Simulation summary

Compound  Space group  System  Theory  Result  expt.
ScPtPdIn  F-43m  -3.6% biaxial strain in the (111) plane  hybrid DFT (HSE06)  lowest zone-center optical phonon frequency (negative if imaginary) 71.52 cm^-1  -
BeCd₂S₂Se  I4̄m2  -  EV93  reciprocal of the direction-averaged inverse hole effective mass 0.440 mₑ  -
antiperovskite Sc₃InN  Pm3̄m  -  DFT (r2SCAN)  a-axis length 4.464 angstrom; ρ_calc 4.923 g cm⁻³; mean nearest-neighbour distance 2.417 angstrom; average distance from Sc to its 2 nearest neighbors 2.232 angstrom  a = 4.448 Å (diffraction)
ScTi  P6̄m2  superlattice period 1 + 1  DFT (LDA)  formation enthalpy 0.10 eV per atom  -